Calculated properties

Q: What does r2SCAN+rVV10 give for Ba₃VSe₅ (P6₃/mcm, #193) (remark: the magnetic order is undecided)?
A: The maximum on-site magnetic moment is 2.11 μ_B, the magnetisation μ0M is 0.11 T and the magnetic energy difference ΔE = E_other − EFM (lowest-energy other order) is 1 meV per magnetic atom.

Task: estimate the r2SCAN+rVV10 result for TeSe2 (C2).
Answer: hydrogenic donor binding energy 5.5 meV, effective Bohr radius of a hydrogenic donor 66.8 Å and ε_static (point-charge screening) 19.5

Task: estimate the r2SCANh result for Sr₁₆Ca₇AlW₇SbO₄₈ (P1, #1).
Answer: ΔEf -3.00 eV/atom

Q: What does r²SCAN give for BaB2O4 (Pbcn)?
A: The area-weighted mean surface energy from the Wulff construction is 0.45 J m-2, the Wulff area fraction of the main facet family is 41 %, the degree of flatness of the equilibrium particle shape is 1.57, the elongation of the Wulff polyhedron is 1.54, the equilibrium morphology sphericity is 0.82 and the energy of formation of a 5 nm nanocrystal is -2.826 eV/atom.

Task: estimate the r2SCAN+rVV10 result for the (11-1) face of YAl₃Te₆ (P2/m, #10).
Answer: surface energy γ 0.34 J m-2

Q: What does HSE06+D3 give for alpha-beryllium chloride (Ibam, #72)?
A: The cell volume per atom is 21.6 Å^3/atom.
When it is measured, the volume is 22.58 Å³/atom (diffraction).

Task: estimate the r²SCAN result for Pd₄AgHg₃ (P4/mmm, #123).
Answer: ΔEf -0.22 eV/atom

Q: What does r2SCAN+rVV10 give for PtTcP8F24 (P-43m) (remark: the magnetic order is undecided)?
A: The net spin moment is 0.09 μB per atom.

Q: What does HSE06 give for La4O5Te (P-3m1)?
A: The theoretical Eg^dir is 2.02 eV and the theoretical band gap in the presence of spin-orbit coupling is 1.73 eV.

Task: estimate the r2SCAN+U result for ZnNiWO6 (P42nm).
Answer: bulk modulus B0 213 GPa

Task: estimate the r²SCAN result for Ti₂W₃N₅ (Ama2, #40).
Answer: cell volume per atom 9.8 Å^3/atom

Task: estimate the r2SCAN+rVV10 result for Rb₂PtSe₂ (Immm, #71).
Answer: crystallographic density Dx 6.04 g/cm^3, E_hull (compound itself excluded from the hull) -93 meV/atom and cohesive energy of the solid 3.68 eV/atom